DFT results

compound	symmetry	system	functional	remark	result	observed
BaPAs	P21/m, monoclinic	-	DFT (r2SCAN)	doubtful: it relaxed to a cell whose proportions differ from the given one's by over 8%	cell volume per atom 27.8 Å³/atom	-
Mo2N	P63/mmc	-	PET-MAD-S 1.6 (machine-learned potential)	-	cell volume per atom 11.9 Å³/atom	Mo2N (I41/amd): volume = 11.76 Å³/atom (diffraction)
K2NaCuF6	Fm-3m	-	MS1	-	formation enthalpy -2.41 eV atom⁻¹	-
CaAu2Si2	I4/mmm, tetragonal	-	PET-MAD-S 1.6 (machine-learned potential)	-	formation enthalpy -0.50 eV atom⁻¹	-
C3BrN	P21/m	on the lattice of C3ClN	HSE06+D3	-	calculated lowest direct bandgap 4.725 eV	-
NiGe2	I4/mcm	-	HISS	-	calculated energy band gap 0.00 eV	-
Sc2O3	Pbcn, orthorhombic	-	DD-r2SCANH	-	calculated lowest direct bandgap 6.331 eV	Sc2O3 (Ia-3): band gap = 5.7 eV
Fr2MoCuI6	Fm-3m	at 1.5 GPa	DFT-PBEsol	not the ground state	max. atomic spin moment ms 2.340 μ_B	-
SrZrSi2O7	C2, monoclinic	-1% biaxial strain in the (001) plane	DFT (r2SCAN)	-	cell volume per atom 12.8 Å³/atom	unstrained SrZrSi2O7 (P21/c): volume = 13.28 Å³/atom (295 K, diffraction)
Cu7In	Fm-3m, cubic	-	mBEEF	-	density of states within about 0.2 eV of the Fermi energy 0.225 states/eV per atom	-
La5ScO9	Cm, monoclinic	-	PET-MAD-S 1.6 (machine-learned potential)	doubtful: the cell and its end members may not have kept one structure	ΔE_mix vs. C2/m Sc2O3 and C2/m La2O3 34.74 meV per atom	-
In4Al3As2P5	R3m, rhombohedral	-	vdW-DF	-	CBM effective mass 0.10 m₀	-
IrRhZnAl	F-43m, cubic	-1.6% biaxial strain in the (110) plane	DFT (r2SCAN)	-	density of states within about 0.2 eV of the Fermi energy 0.231 states/eV per atom; average vF 9.767 10⁵ m/s; strain energy per atom 9.657 meV per atom; direction-averaged in-plane stress σip (positive for tension) -7.522 GPa	-
InAl2As3	Pmn21, orthorhombic	-	PET-OMAD-S (machine-learned potential)	-	isotropic shear modulus μ (Hill approximation) 31.37 GPa; Young's modulus E in the Hill approximation 80.50 GPa; Hill-averaged Poisson ratio 0.283; empirical-model Hv 4.737 GPa; polycrystalline P-wave velocity 4.832 km s⁻¹; aggregate shear-wave velocity VS 2.658 km s⁻¹	-
Ti2PtS2Se4	P3m1	-	r2SCAN+rVV10	-	formation enthalpy -1.07 eV atom⁻¹	-
PdAuZn10	C2/m, monoclinic	-	DFT-PBEsol	-	lowest Γ-point phonon frequency excluding acoustic modes (imaginary reported as negative) 48.79 cm-1	-